- β-Sn3N4 (space group #176): GGA-PBE volume 17.1 Å³/atom
- orthorhombic LaScO3, ε_biax = +2% in the (001) plane: GGA-PBE mean electron mass 1.35 m_e
- PtPbSeTe (space group #123): r2SCAN+SOC volume 24.7 Å³/atom
- InGaO3 II, ε_[0001] = -1.5%, uniaxial: GGA-PBE hole mass (harmonic mean over directions) 1.549 m_e, energy relative to the unstrained cell 1.538 meV/atom, uniaxial stress, positive in tension -2.695 GPa
- Ga3AlN3P (space group #156): PET-OMAD-S (machine-learned potential) bulk modulus 143 GPa
- cubic Ba2BiTaO6 (space group #225): HSE06@PBE calculated smallest direct gap 3.784 eV; vs measured: Ba2BiTaO6 (R-3): band gap 3.2 eV (film, 40 nm, optical absorption)
- Hf3SiO8 (space group P2/m), at 8 GPa: GGA-PBEsol longest distance from O to its first shell of neighbours 2.074 Å, change in volume -3.194 %
- K4Cl3Br (space group R-3m), +3% biaxial strain in the (0001) plane: PBE+D3 mean electron mass 0.44 m_e
- rutile (TiO2), under uniaxial strain of +2% in the [100] direction, other dimensions fixed: GGA-PBE calculated band gap 1.88 eV; vs measured: unstrained TiO2 (rutile, P42/mnm): band gap 3.05 eV
- wadsleyite (Mg2SiO4), ε_[001] = +1%, uniaxial: rigid-ion Morse (force field) volume 9.9 Å³/atom; vs measured: unstrained Mg2SiO4 (Imma): volume 9.63 Å³/atom (diffraction)
- Ni3Ag3Sn2 (space group #6): GGA-PBE density of states within about 0.2 eV of the Fermi level 0.552 states/eV per atom
- WSbI (space group P-6m2): LDA density of states within about 0.2 eV of the Fermi level 0.862 states/eV per atom
- NdOCl (space group #67), under uniaxial strain of +2% in the [100] direction, other dimensions fixed: GGA-PBE mean distance to the nearest neighbour 2.618 Å, shortest distance from O to its first shell of neighbours 2.349 Å, longest distance from O to its first shell of neighbours 2.349 Å
- KRbSn2I6 (space group #123): GGA-PBE density 3.783 g/cm³, mean distance to the nearest neighbour 3.391 Å, lattice constant a 6.270 Å, lattice constant c 12.54 Å, mean distance from the K site to its 12 nearest neighbours 4.415 Å
- ordered Na0.8Li0.2F (space group #166), ε_[0001] = -0.5%, uniaxial: SevenNet-l3i5 (machine-learned potential) volume 12.0 Å³/atom
- BaPbO3 (space group Imma), +1% uniaxial strain along [100], other dimensions held: HSE06@PBE (remark: doubtful: the k-points may have missed a band edge, or a crossing of bands) calculated band gap 0.45 eV